Calculated properties

[r2SCAN+rVV10] CdHg2TeSe2 [#36]: density ρ = 7.20 g/cm³, energy above the convex hull of competing phases = 44 meV per atom, cohesive energy (E_coh) = 2.11 eV per atom
[r2SCAN+rVV10] Zn2Nd2Ba2H [#82] (remark: 4f moments left out; the magnetic order is undecided): largest local moment = 0.04 μB, magnetisation μ_0M = 0.05 T, absolute DOS spin polarization at E_F = 2 %
[r2SCAN+rVV10] GeSbSe2Br [#166]: bulk modulus B = 32 GPa
[r2SCAN] CuAg2SbS4 [#121], (101) surface: ionization potential (IP) = 5.50 eV
[r2SCAN] GdHf16TaC9N36 [#156]: bulk modulus B = 172 GPa
[r2SCAN] TlLa2 [#194], ISPIN = 1: atomic volume = 32.8 Å^3/atom
[PBEsol] Zr4Hg2N3 [#166]: atomic volume = 15.4 Å^3/atom
[r2SCAN] spinel ZnGa2O4 [Fd-3m], (100) surface (remark: may be polar): γ_surf = 1.89 J m⁻²
[PBEsol] AlGaMgSi10O24 [#1]: net magnetic moment μ = 0.00 Bohr magnetons per atom
[r2SCAN+rVV10] SnGeTe2 [Pm]: atomic volume = 30.1 Å^3/atom
[r2SCAN] Al2FeMn [#139]: net magnetic moment μ = 0.00 Bohr magnetons per atom; vs measured: Al2FeMn (alloy, Pm-3m): saturation moment per atom = 0.44 μB (2 K, SQUID)
[r2SCAN] Zr2CeC2N [#129] (remark: the magnetic order is undecided): net magnetic moment μ = 0.05 Bohr magnetons per atom
[r2SCAN] Na2Li2ZnTeO6 [Fddd], (001) surface: γ_surf = 0.50 J m⁻²
[r2SCAN] OsZnSi [Fdd2]: net magnetic moment μ = 0.00 Bohr magnetons per atom
[derived from HSE06, and from the study of self-trapping (r2SCAN+rVV10, with the carrier's self-interaction removed), with any spin-orbit correction] Ge2BrF3 [P212121]: theoretical conduction band minimum relative to the small hole polaron level, with any spin-orbit correction to E_g = 2.06 eV
[r2SCAN] Al3RuLu2 [#194]: net magnetic moment μ = 0.00 Bohr magnetons per atom
[r2SCAN+rVV10] CdOHF [#164], (0001) surface: ionization potential (semilocal DFT) = 8.30 eV, semilocal EA = 5.57 eV
[r2SCAN] Zr3LaN4 [#221]: atomic volume = 13.6 Å^3/atom
[r2SCAN+U+rVV10] TlFe(CO3)(SeO3) [R3]: atomic volume = 14.8 Å^3/atom
[r2SCAN+D4] Nb4Ti2N3Cl4F2 [#12] (remark: the magnetic order is undecided): largest local moment = 0.24 μB, magnetisation μ_0M = 0.05 T, absolute DOS spin polarization at E_F = 18 %, energy gain of the FM state over the most stable alternative spin configuration = 0.0 meV per magnetic atom
[r2SCAN] SnPb2O6 [#136]: net magnetic moment μ = 0.00 Bohr magnetons per atom
[HSE06] YLu3O6 [#206]: theoretical bandgap energy = 5.50 eV
[G0W0 with spin-orbit coupling] VCsF6 [#148]: theoretical bandgap energy = 6.83 eV
[the study of a defect (r2SCAN+rVV10, along one configuration coordinate)] BeZnS2 [#122], P dopant on a S site (P_S): room-temperature linewidth of the acceptor emission band = 0.40 eV, Huang-Rhys factor of the defect = 9.0
[HSE06] CuBC4N4 [#215]: theoretical minimum direct band gap = 5.00 eV
[r2SCAN] ScLaO3 [#194], (21-30) surface: γ_surf = 0.85 J m⁻²
[r2SCAN+rVV10] Ag5Bi4Se4S5 [I4/mmm]: net magnetic moment μ = 0.00 Bohr magnetons per atom
[r2SCAN+U] CoCs2F6 [#225]: atomic volume = 19.6 Å^3/atom; vs measured: volume = 19.68 Å³/atom (diffraction)
[r2SCAN+rVV10] B2AsP [R3m]: density ρ = 4.20 g/cm³, energy above the convex hull of competing phases = 32 meV per atom, cohesive energy (E_coh) = 5.08 eV per atom
[r2SCAN+rVV10] ThY2KSb2Te2 [#194]: bulk modulus B = 47 GPa
[r2SCAN+rVV10] Na5VWSe8 [C2], (010) surface: γ_surf = 0.23 J m⁻²
[r2SCAN] Ti2BaRb2O6 [#139]: shear modulus = 34 GPa, Young's modulus = 89 GPa